DFT results

Calculations on AuAlSnSe4 in I-4 with DFT-PBEsol yield an electron band mass of 0.08 m0.

Calculations on C$_{18}$H$_{12}$Br$_{4}$ in P-1, #2 (biaxially strained by +2.4% in the (001) plane) with rVV10 yield an energy difference ΔE with respect to the unstrained lattice of 0.814 meV per atom and a mean biaxial stress (tension positive) of 0.436 GPa.

With DFT-r2SCAN, we obtain for PdCoSi$_{4}$ in R-3m, #166 a DOS near E$_{F}$ (about ±0.4 eV) of 0.213 states/eV per atom.

With DFT-r2SCAN, we obtain for Pb$_{3}$Sn$_{3}$SSe$_{5}$ in P3m1, #156 (remark: doubtful: the gap is so narrow that the bands may be inverted) an orientationally averaged effective hole mass (harmonic average) of 0.142 m0.

As measured, Cr2TeO6 (P42/mnm) has a volume of 10.35 Å³/atom (diffraction). Calculations on Cr$_{2}$TeO$_{6}$ in P4$_{2}$/mnm, #136 (FM spin arrangement) with DFT-r2SCAN yield a cell volume per atom of 10 Å^3/atom.

Measurements on ZnGeP2 (I-42d) find a smallest direct gap of 2.37 eV (chalcopyrite, 300 K, A transition, pseudodirect material). Calculations on chalcopyrite ZnGeP$_{2}$ with DFT-HSE06 yield a calculated E$_{g}$ (direct) of 2.093 eV.

Measurements on CrB2 (P6/mmm) find an ordered moment of 0.5 μB (hexagonal C32 (AlB2-type), single crystal, for Cr, neutron scattering). With WC, we obtain for AlB2-type CrB$_{2}$ a DOS near E$_{F}$ (about ±0.2 eV) of 0.746 states/eV per atom, a Fermi-surface average of v$_{F}$ of 2.914 10⁵ m/s, a spin polarization near the Fermi level of 41.89 % and a largest atomic spin magnetic moment of 1.132 μB.

Calculations on Sc$_{2}$HfZr$_{3}$Zn$_{6}$ in I4mm, #107 (biaxially strained by +1% in the (001) plane) with DFT-HSE06 yield a DOS near E$_{F}$ (about ±0.4 eV) of 0.495 states/eV per atom.